First-principles data

MgCdGeSiO6 (R3), +3% biaxial strain in the (0001) plane / r2SCAN / volume per atom: 10 Å³ per atom
delafossite AgCrO2 (R-3m) / SevenNet-l3i5 (machine-learned potential) (remark: without LO-TO splitting) / highest phonon wavenumber at q = 0 (without LO–TO splitting): 571 cm⁻¹
Hf3GeO8 (Pmm2, orthorhombic) / PBEsol / m_e*: 0.45 m₀
ordered Ge0.25Si0.75 (Fmm2, orthorhombic) / PBEsol / ΔE_f: 0.1 eV atom⁻¹
InGaAl2O6 (Cm, monoclinic) / MACE-MPA-0 (machine-learned potential) (remark: without LO-TO splitting) / highest phonon wavenumber at q = 0 (without LO–TO splitting): 770 cm⁻¹
SnSi5 (P3m1, trigonal), lattice parameters set to GeSi5 values / r2SCAN / K_0: 116 GPa
MgCO3 (Pnma) / PBE / theoretical VBM–CBM gap: 4.5 eV
AlN (P63/mmc) / WC / harmonic average of the effective mass of holes over crystal directions: 1.922 m₀
cubic lead titanate (Pm-3m, cubic) / GW (G0W0 from PBE) / theoretical direct band gap: 2.840 eV
ThRu2Sn2 (I4/mmm, tetragonal) / AM05 / volume per atom: 21 Å³ per atom
Hf5CuSn3 (P63/mcm, hexagonal), at 8 GPa / r2SCAN / volume per atom: 19 Å³ per atom
cubic mercury telluride (F-43m, cubic) / MACE-MPA-0 (machine-learned potential) / VRH shear modulus G: 14.54 GPa / E_VRH: 38.70 GPa / energy difference ΔE with respect to the P3121 phase: -148.5 meV atom⁻¹ / Poisson's ratio (Hill): 0.331 / speed of sound (longitudinal, polycrystalline): 2.796 km s⁻¹ / isotropic aggregate V_S: 1.406 km s⁻¹ [expt.: shear modulus 14.7 GPa, Young's modulus 39.4 GPa (290 K, Hill average from single-crystal stiffnesses), Poisson's ratio 0.35 (290 K, Hill average from single-crystal stiffnesses), longitudinal speed of sound 2.76 km/s (298 K)]
GaVC2 (P3m1) / PET-OMAD-S (machine-learned potential) / ΔE_f: 0.5 eV atom⁻¹
HfGeTe4 (Cmc21, orthorhombic), biaxially strained by +0.75% in the (010) plane / PBE+D3(BJ) / lattice parameter a: 3.991 Å / b-axis lattice constant: 15.49 Å / c: 10.96 Å / ρ: 7.465 g/cc / mean nearest-neighbor separation: 2.742 Å / shortest Hf–neighbor distance in the first coordination shell: 2.805 Å [expt.: HfGeTe4 (Cmc21): a = 3.979, b = 15.953, c = 10.973 Å (290 K, diffraction, on the paper's own axes); unstrained HfGeTe4 (orthorhombic, Cmc21): density 7.35 g/cm³ (113 K, X-ray density)]
AgCu2Sn (Amm2) / PBEsol / longest center-to-vertex distance in the Cu coordination polyhedron: 3.047 Å
Co6PtNi (P-6m2, hexagonal) / LDA / D(E) averaged from about 0.2 eV below to about 0.2 eV above E_F: 0.742 states/eV per atom / spin polarization near the Fermi level: -51.09 % / highest spin moment of any atom: 1.667 Bohr magnetons